First-principles data

Calculations on CSi7 [R3m] with r²SCAN+SOC (remark: doubtful: it includes the strain energy of another functional's geometry) yield an E_f of 0.22 eV/atom.
With DFT-LDA, we obtain for IrCuAl2 [Cmmm] a near-Fermi-level density of states (DOS, window half-width ≈ 0.4 eV) of 0.385 states/eV per atom.
With TPSS, we obtain for Ti3VO8 [Cmmm] (-1.2% biaxial strain in the (001) plane) a maximum atom-resolved spin moment of 0.890 Bohr magnetons.
With MACE-MPA-0 (machine-learned potential), we obtain for VTiNbO6 [Cm] (-3% biaxial strain in the (001) plane) a volume of 11.9 A^3/atom.
Calculations on a 2D form of gallium monoselenide (GaSe) (+3% uniaxial strain in its plane, at right angles to a shortest lattice vector, other dimensions held) with HSE06@PBE yield an ionization potential of 6.22 eV.
With WC, we obtain for Fe2O3 [R-3c] (+1.5% biaxial strain in the (10-10) plane) a net magnetic moment μ of 0.40 μB/atom. As measured, unstrained Fe2O3 (maghemite (γ)) has a saturation moment per atom of 0.472 μB (0 K).
Calculations on titanium(III) nitride (TiN) with DFT (PBE) yield a cell parameter a of 4.249 angstrom, a ρ of 5.356 g/cm³, a mean distance to the closest neighbouring atom of 2.125 angstrom, a smallest first-neighbour distance of titanium of 2.125 angstrom and a longest Ti–X distance (X = first-shell neighbor) of 2.125 angstrom. When it is measured, a = 4.235 Å (powder X-ray diffraction) and the density is 5.39 g/cm³ (B1, 298 K, composition about TiN0.97).
Calculations on tellurium (Te) [C2/m] with DFT (PBE) (remark: doubtful) yield a near-Fermi-level density of states (DOS, window half-width ≈ 0.2 eV) of 0.312 states/eV per atom.